[PBEsol] PbSn4Se5 [I4/mmm, no. 139], +1.5% uniaxial strain along [100]: cell length c = 29.89 Å, density = 6.670 g/cm³, d_max from Se to its first coordination shell = 3.047 Å, mean lateral strain ε_lat = -0.540 %
[PBE] AgSbHf2O6 [R3] (remark: doubtful): cell length c = 17.73 Å
[PBEsol] ordered AlAs0.5P0.5 [R3m, no. 160], +0.5% biaxial strain in the (11-20) plane: cell length c = 38.82 Å, density = 3.043 g/cm³, ⟨dNN⟩ = 2.403 Å, distance from phosphorus to the closest atom in its first coordination shell = 2.378 Å, d_max from P to its first coordination shell = 2.406 Å, strain perpendicular to the (11-20) plane = -0.317 %
[PBE] ilmenite-type NaNbO3 [R-3], +2% uniaxial strain along [11-20]: cell length c = 15.84 Å, density = 4.065 g/cm³, ⟨dNN⟩ = 1.998 Å, distance from oxygen to the closest atom in its first coordination shell = 1.896 Å, d_max from O to its first coordination shell = 1.908 Å, mean lateral strain ε_lat = -0.602 %; vs experiment: unstrained NaNbO3 (R-3): a = 5.343, c = 15.649 Å (time-of-flight powder neutron diffraction); unstrained NaNbO3 (lueshite, Pbcm): density = 4.44 g/cm³